Calculated properties

| Formula | Space group | Case | Functional | Remark | Result | lab value |
|---|---|---|---|---|---|---|
| MoTe$_2$ | - | 2D sheet | r2SCAN meta-GGA | - | electron affinity 3.85 eV | - |
| Mg$_2$GeO$_4$ | I-42d, #122 | - | DFT-LDA | - | hole mass (harmonic mean over directions) 3.785 m_e | - |
| (110)-oriented Heusler TiFe$_2$Sn surface | - | 6.3 Å film | DFT (PBE) | doubtful | density of states within about 0.2 eV of the Fermi level 1.396 states/eV per atom | - |
| Bi3GaO6 | R3 | - | DFT (PBE) | - | density 8.647 g/cm³; mean distance to the nearest neighbour 2.135 Å; lattice constant a 5.907 Å; lattice constant c 15.11 Å; mean distance from Bi to its 6 nearest neighbours 2.420 Å | - |
| Bi$_2$Te$_3$ | R-3m, #166 | - | PBE+D3(BJ) | - | volume 33.4 Å³ per atom | volume 33.95 Å³/atom (diffraction) |
| PdNiGe | P4/nmm, #129 | neutral nickel antisite on the germanium site, 24-atom cell, from the pure elements | DFT (PBEsol) | - | defect formation energy 2.30 eV | - |
| GeSi$_5$N$_8$ | Pm, #6 | - | SCAN | - | theoretical widest gap near the Fermi level 4.625 eV; theoretical gap between filled and empty levels 4.625 eV | - |
| Ti4NbN5 | Immm | - | DFT (PBEsol) | - | density of states within about 0.4 eV of the Fermi level 0.442 states/eV per atom | - |
| W | - | (110) slab, about 13 Å thick, with Co for the outermost W | DFT (PBEsol) | - | net moment 0.32 μB per atom | - |
| (110)-oriented FeGa surface | Pm-3m, #221 | 10.2 Å film | DFT (PBEsol) | - | surface energy 1.47 J/m² | - |
| Mg$_2$Zn$_3$O$_5$ | Cm, #8 | substitutional manganese impurity at the zinc site (site 3 of 3), 1 in 9 | PBEsol+U | doubtful | theoretical widest gap near the Fermi level 1.076 eV | Zn0.6Mg0.4O (alloy, wurtzite, P63mc): optical gap 4.35 eV (film, 298 K, direct-gap plot, excitonic edge, barrier layer, optical transmittance) |
| Fe$_2$Co | - | (010) slab, about 8 Å thick ({110} on the underlying cubic axes), with Cu for the outermost Fe | r2SCAN meta-GGA | - | net moment 1.53 μB per atom | - |
| La$_2$ZnHg | Fm-3m, #225 | - | DFT (PBE) | - | energy of formation -0.39 eV per atom | - |
| CoGa$_2$O$_4$ | Fd-3m, #227 | neutral gallium monovacancy, 28-atom cell, from the pure elements | r2SCAN meta-GGA | doubtful: it includes the strain energy of another functional's geometry | defect formation energy 6.44 eV | - |
| HfPtS$_4$ | C2/m, #12 | - | PET-OMat-S+D3(BJ) (machine-learned potential) | - | bulk modulus 47 GPa | - |
| Ba2TiPbO6 | P4mm | neutral F interstitial, 30-atom cell, from the pure elements | vdW-DF-C09 | doubtful: it includes the strain energy of another functional's geometry | defect formation energy -0.95 eV | - |
| (100)-oriented ZrO$_2$ surface | P4$_2$/nmc, #137 | 7.2 Å film | RPBE | doubtful: it includes the strain energy of another functional's geometry | surface energy 0.79 J/m² | ZrO2 (tetragonal, P42/nmc): mean surface energy 0.9 J/m² (nanostructure, surface enthalpy, nanocrystalline samples, area from XRD crystallite size, oxide melt solution calorimetry) |
| WMoRu$_6$ | P-6m2, #187 | substitutional silver impurity at the ruthenium site (site 1 of 2), 8.33% Ag | rVV10 | - | density of states within about 0.4 eV of the Fermi level 0.850 states/eV per atom | - |
| (11-20)-oriented Sn$_2$Si$_3$C$_4$Ge surface | P3m1, #156 | 6.9 Å film | r2SCAN meta-GGA | doubtful: it includes the strain energy of another functional's geometry | surface energy 1.30 J/m² | - |
| YScSi$_2$O$_7$ | C2, #5 | - | DFT (PBE) | - | volume 12.4 Å³ per atom | - |
| (10-10)-oriented SnGe surface | P6$_3$/mmc, #194 | 10.1 Å film | DFT (PBEsol) | - | work function 4.06 eV | - |
| OsSe2 | Pa-3 | (001) surface, 8.9 Å film | PET-OMAD-S (machine-learned potential) | - | surface energy 1.23 J/m² | - |
| Cs$_3$RbAu$_7$Sn$_2$ | R3m, #160 | - | r2SCAN meta-GGA | - | density of states within about 0.4 eV of the Fermi level 0.262 states/eV per atom; energy of mixing from Cs4Au7Sn2 and Rb4Au7Sn2 in the R-3m structure 2.081 meV/atom | - |
| zinc-blende InP | - | neutral phosphorus monovacancy, 32-atom cell | AM05 | doubtful | net spin moment of the cell 0.486 μB; largest spin moment on one atom 0.032 μB | - |